Calculated properties

| formula | space group | method | result | experimental value |
|---|---|---|---|---|
| Nb2SbO6 | C2/c, #15 | r2SCAN meta-GGA | Nb atomic magnetic moment μ(Nb) 0.22 Bohr magnetons | - |
| LaTaN3 | Cm, #8 | r2SCAN meta-GGA | ⟨V_Bader⟩(La) 18.2 Å³; ⟨V_Bader⟩(Ta) 10.6 Å³; ⟨V_Bader⟩(N) 13.1 Å³ | - |
| GdAuAl4Ge2 | R-3m, #166 | r2SCAN meta-GGA | CIELAB lightness 75; redness (a*) -1; yellowness (b*) -2; CIELAB chroma C* 3 | - |
| Pb2Cu10O4(SeO3)4Cl7 | Cm, #8 | r2SCAN+rVV10 | V/N 17 Å^3/atom | Pb2Cu10O4(SeO3)4Cl7 (C2/m): volume = 17.64 Å³/atom (293 K, diffraction) |
| BaV2O6 | P21/c, #14 | r2SCAN meta-GGA | energy above the convex hull 26 meV atom⁻¹; energy of cohesion 5.98 eV per atom; mass per unit volume 4.64 g/cm³ | - |
| BaIn2CrF8 | P-1, #2 | r2SCAN+U | ⟨q_Bader⟩(Ba) 1.76 e; ⟨q_Bader⟩(In) 1.55 e; ⟨q_Bader⟩(Cr) 1.55 e; ⟨q_Bader⟩(F) -0.80 e | - |
| ordered Ba0.5Sr2.5Zn2 | P4/mmm, #123 | r2SCAN meta-GGA | Ba atomic magnetic moment μ(Ba) 0.09 Bohr magnetons | - |
| Cs5S2I | I4/mcm | r2SCAN+rVV10 | ΔEf -1.4 eV per atom | - |
| NbCo | Pnma, #62 | r2SCAN meta-GGA | shortest Nb–Co distance 2.55 Å | - |
| Ca2LaAg | Cmcm | r2SCAN meta-GGA | calculated band gap 0.0 eV | - |
| Tb2GeB2O8 | Pbcn, #60 | r2SCAN meta-GGA | n-type DOS effective mass 0.69 mₑ; effective density of states in the conduction band at 300 K 1.4e+19 per cm³; energy of the next conduction band above the lowest one 0.18 eV; effective mass (holes) 4.7 mₑ; effective hole mass for density of states calculations 7.6 mₑ; VB effective density of states at 300 K 5.3e+20 per cm³ | - |
| MnCo4Al3 | Pmmm, #47 | r2SCAN meta-GGA | net spin moment 0.6 Bohr magnetons per atom | - |
| AgCo2F6 | P-1 | r2SCAN+U | calculated minimum direct energy gap 0.29 eV | - |
| ZnMnGe2O6 | C2/c, #15 | r2SCAN+U | per-atom electron population of the occupied Zn(3d) states 9.9; mean energy of the filled zinc 3d states measured from the valence band edge -5.63 eV; per-atom electron population of the occupied Mn(3d) states 5.2; mean energy of the filled manganese 3d states measured from the valence band edge -2.31 eV; per-atom electron population of the occupied Ge(4s) states 0.5; mean energy of the filled germanium 4s states measured from the valence band edge -8.88 eV | - |
| Ti2Co2Zn | P4/mbm, #127 | r2SCAN meta-GGA | ⟨V_Bader⟩(Ti) 9.9 Å³; ⟨V_Bader⟩(Co) 16.0 Å³; ⟨V_Bader⟩(Zn) 15.6 Å³ | - |
| La8Ir3PdAu4 | R-3m | r2SCAN meta-GGA | spectral width of the indefinite-permittivity range 0.00 eV; avg. Im ε_inter for λ from 800 to 2500 nm 26 | - |
| Sc2SiSe | R-3m, #166 | r2SCAN meta-GGA | avg. Im ε_inter for λ from 800 to 2500 nm 17 | - |
| Hf4NiCuSb2 | Pm, #6 | r2SCAN meta-GGA | absolute local spin moment on Ni including SOC 0.18 Bohr magnetons | - |
| CaLa2Sc2In5 | P4/mbm, #127 | r2SCAN meta-GGA | saturation magnetic polarisation Js 0.052 T; Fermi-level spin polarization 3 % | - |
| SrPu2O8 | C2/m | r2SCAN meta-GGA | V/N 17 Å^3/atom | - |
| Rb12O5F2 | C2/m, #12 | r2SCAN+rVV10 | ⟨V_Bader⟩(Rb) 27.5 Å³; ⟨V_Bader⟩(O) 23.0 Å³; ⟨V_Bader⟩(F) 16.7 Å³ | - |
| Ni2PdAs | Cmcm, #63 | r2SCAN meta-GGA | bulk modulus B 178 GPa | - |
| KInTi2O6 | C2/c | r2SCAN meta-GGA | electron effective mass me* along the b direction 2.7 mₑ; electron effective mass me* at 4° from c 3.0 mₑ; effective mass of conduction electrons along a direction inclined 4° to the reciprocal lattice vector a* 20 mₑ | - |
| BaIr2As2 | I4/mmm, #139 | r2SCAN meta-GGA | second-order elastic constant C11 200 GPa; second-order elastic constant C12 83.7 GPa; second-order elastic constant C13 57.3 GPa; second-order elastic constant C33 112 GPa; second-order elastic constant C44 30.0 GPa; second-order elastic constant C66 91.5 GPa | - |